Simulation summary

IK in #141 | DFT-PBE | volume: 50.1 Å³/atom; vs measured: IK (Fm-3m): volume 44.09 Å³/atom (diffraction)
F$_{2}$HfO$_{2}$Tl$_{2}$ in #139 | DD-r2SCANH with spin-orbit coupling | theoretical band gap E$_{g}$: 5.02 eV
Pt$_{3}$Pu$_{2}$Si$_{5}$ in #72 | DFT-r2SCAN | E$_{form}$: -0.94 eV atom⁻¹
F$_{5}$OV$_{2}$ in #1 | r2SCAN+rVV10 | highest magnetic moment on any atom: 1.32 Bohr magnetons | saturation magnetization: 0.37 T | ferromagnetic stabilization energy relative to the lowest competing magnetic order: 5 meV per magnetic atom
half-Heusler HfPdSn in F-43m | r2SCAN with spin-orbit coupling | split-off energy Δ$_{0}$ at the VBM in r²SCAN: 0.001 eV | r2SCAN spin splitting at the valence band maximum: 37 meV | conduction-band-edge spin splitting calculated with r²SCAN: 0.000 meV | Rashba coupling strength α$_{R}$ at the bottom of the conduction band in r2SCAN: 0.06 eV Å | r²SCAN single-axis weight of the spin polarisation at the bottom of the conduction band: 50 %
BaTe in #216 | DFT-r2SCAN | E$_{form}$: -1.79 eV atom⁻¹; vs measured: BaTe (Fm-3m): formation enthalpy -269.6 kJ/mol, or -1.397 eV/atom
GeLi$_{2}$MgO$_{4}$ in #31 | DFT-r2SCAN | magnetization M: 0.00 Bohr magnetons per atom
spinel MnCr2S4 in Fd-3m | DFT-r2SCAN | magnetization M: 0.86 Bohr magnetons per atom; vs measured: saturation moment per atom 0.181 μB (spinel, 4.2 K, at 10 kOe)
SbTi$_{3}$ in #140 | DFT-PBE | crystallographic density D$_{x}$: 6.00 g cm⁻³ | decomposition energy (negative if stable): 54 meV atom⁻¹ | cohesive energy of the solid: 4.96 eV atom⁻¹ | DOS at E$_{F}$: 1.17 per eV per atom
Cl$_{3}$Y in #148 | r2SCAN+D4 | E$_{form}$: -2.67 eV atom⁻¹; vs measured: Cl3Y (C2/m): formation enthalpy -1000 kJ/mol (single crystal, 298 K)
Mn$_{2}$NbO$_{6}$V in #146 | DFT-r2SCAN | highest magnetic moment on any atom: 4.05 Bohr magnetons | saturation magnetization: 0.00 T
F$_{4}$La in #174 | DFT-HSE06 | theoretical smallest direct gap: 5.53 eV